[PBE0@PBE] Sr2LaNbO6 (space group Pmm2): computed minimum direct band gap = 5.055 eV
[HSE06@PBE] silicon phosphide, nanosheet: computed minimum direct band gap = 2.619 eV
[HSE06@PBE] gallium(II) selenide, nanosheet, -1.2% biaxial strain in its plane: computed minimum direct band gap = 3.415 eV
[PBE0] cuprous chloride (space group P63mc), on the lattice of CuBr: computed minimum direct band gap = 2.080 eV; vs experiment: unstrained CuCl (F-43m): band gap 3.4 eV (0 K)
[DFT-PBE] LiGaF4 (space group R-3m), on the lattice of LiInF4: computed minimum direct band gap = 4.175 eV
[B3LYP] HInO2 (space group Pmn21): computed minimum direct band gap = 3.991 eV; vs experiment: optical gap 3.7 eV (at an unstated temperature, by diffuse reflectance, on a powder)
[GW (G₀W₀@PBE)] Y2PF3 (space group Cmmm), at 6 GPa: computed minimum direct band gap = 2.527 eV
[PBE0+D4] CdZnSeS (space group Pmm2): computed minimum direct band gap = 2.549 eV; vs experiment: Cd0.5Zn0.5S0.5Se0.5 (wurtzite, P63mc): band gap 2.43 eV (film, 300 K, optical transmission)
[HSEsol] GeBi3SbSe7 (space group P3m1) (remark: doubtful: the step to a band edge, which was taken from another method's bands, may not hold here): computed minimum direct band gap = 0.485 eV
[HSE06@PBE] ZnSnO3 (space group R32), -2.4% biaxial strain in the (0001) plane: computed minimum direct band gap = 2.908 eV; vs experiment: unstrained ZnSnO3 (R-3): optical gap 3.7 eV (at an unstated temperature, by optical absorption)
[HSE06@PBE] WMoTe4, sheet, +1.6% biaxial strain in its plane: computed minimum direct band gap = 1.532 eV
[LAK] In2Al3B3N8 (space group Pm): computed minimum direct band gap = 2.688 eV
[DFT-PBEsol] ScZnInO4 (space group R3m), -1.6% uniaxial strain along [11-20]: computed minimum direct band gap = 1.791 eV
[PBE0@PBE] GaAlAs2 (space group P3m1): computed minimum direct band gap = 2.116 eV
[DFT (r2SCAN)] Pb2SnTiO6 (space group R3m): computed minimum direct band gap = 3.134 eV
[DFT (LDA)] ordered AlAs0.5Sb0.5 (space group R3m), +1.5% biaxial strain in the (0001) plane: computed minimum direct band gap = 0.354 eV
[PBEsol0] Mg2TiGeO6 (space group R3): computed minimum direct band gap = 5.795 eV
[rev-vdW-DF2] Ga5P2AsSb2 (space group Cm), -4.5% uniaxial strain along [001] (remark: doubtful: the gap is so narrow that the bands may be crossed or inverted): computed minimum direct band gap = 0.273 eV
[GW (G₀W₀@PBE)] wurtzite gallium(III) phosphide: computed minimum direct band gap = 1.899 eV; vs experiment: GaP (P63mc): band gap 2.19 eV (nanostructure, film, 10 K, photoluminescence excitation)
[DFT-PBEsol] NaLiCu2Se2 (space group P4mm), +3% uniaxial strain along [001], other dimensions held: computed minimum direct band gap = 0.243 eV
[HSEsol] ordered Sc0.5Ga0.5N (space group P4/mmm): computed minimum direct band gap = 1.169 eV
[PBE0] ordered Mg0.5Zn0.5Te (space group P-4m2): computed minimum direct band gap = 3.161 eV
[HSE06@PBE] ordered AlSe0.5S0.5 (space group P3m1), +3% biaxial strain in the (0001) plane: computed minimum direct band gap = 2.508 eV
[HSE06@PBE] LiNbS3 (space group C2/m): computed minimum direct band gap = 1.448 eV
[DFT (LDA)] Zn5SSe2Te2 (space group Imm2), -0.8% uniaxial strain along [100]: computed minimum direct band gap = 0.814 eV
[PBE0@PBE] Hf2ZrS6 (space group C2/m), -4.5% biaxial strain in the (001) plane: computed minimum direct band gap = 2.053 eV
[GW (G₀W₀@PBE)] InGa3N4 (space group P3m1), -0.5% biaxial strain in the (0001) plane: computed minimum direct band gap = 1.228 eV; vs experiment: In0.25Ga0.75N (alloy, wurtzite, P63mc): band gap 2.71 eV (film, spectroscopic ellipsometry)
[PBE0@PBE] In2GaN3 (space group P3m1): computed minimum direct band gap = 1.732 eV
[DFT (r2SCAN)] ordered ZnS0.5Se0.5 (space group Amm2) (remark: doubtful: the gap is so narrow that the bands may be crossed or inverted): computed minimum direct band gap = 2.031 eV
[optB88-vdW] Y2TaPO8 (space group Cm): computed minimum direct band gap = 3.333 eV
[hybrid DFT (HSE06)] fluorite cerium(IV) oxide, +4.5% uniaxial strain along [111]: computed minimum direct band gap = 3.557 eV; vs experiment: unstrained CeO2 (cubic fluorite, Fm-3m): smallest direct gap 3.27 eV (powder, UV-vis absorption)
[PBE+D4] MgCdSe2 (space group P3m1), +1.5% biaxial strain in the (11-20) plane: computed minimum direct band gap = 1.182 eV